Ca3AsF3 (Pm-3m) by PET-MAD-S 1.6 (machine-learned potential) → B_0 45 GPa
ordered GaSe0.25S0.75 (Pm) by DFT-PBEsol → B_0 22 GPa
AuIn2Sb2 (P-1) by PET-OMAD-S (machine-learned potential) → B_0 57 GPa
NbTaCSi (P4/mmm) by MACE-MPA-0 (machine-learned potential) → B_0 213 GPa
c-elemental silicon by DFT (r2SCAN) → B_0 97 GPa; vs measured: bulk modulus 97.9 GPa (diamond, isothermal)
Mg4PbP2Bi2 (P4/mmm) by MACE-MPA-0 (machine-learned potential) → B_0 42 GPa
MgAlCH (P4/mmm) by SevenNet-0 (machine-learned potential) (remark: doubtful: it relaxed to a cell whose proportions differ from the given one's by over 8%) → B_0 173 GPa
ordered InAs0.75P0.25 (P-43m) by DFT (LDA) → B_0 62 GPa
InGa2P3 (P63mc) by SevenNet-l3i5 (machine-learned potential) → B_0 63 GPa
BeTe (Fm-3m) by DFT-PBEsol → B_0 74 GPa; vs measured: BeTe (F-43m): bulk modulus 66.8 GPa
ThPdSn (F-43m) by DFT-PBEsol → B_0 109 GPa
SiGe (P-6m2) by DFT (r2SCAN) → B_0 84 GPa
fcc iridium (Fm-3m) by DFT-PBE → B_0 348 GPa; vs measured: bulk modulus 360 GPa (fcc)
CdSc2S4 (Aem2) by MACE-MPA-0 (machine-learned potential) → B_0 25 GPa
β-antimony(III,V) oxide (C2/c) by DFT-PBEsol → B_0 92 GPa; vs measured: bulk modulus 105 GPa (powder, 296 K, synchrotron XRD in a diamond anvil cell)
rock-salt zirconium(III) nitride by PW91 → B_0 253 GPa; vs measured: bulk modulus 249 GPa (cubic rocksalt)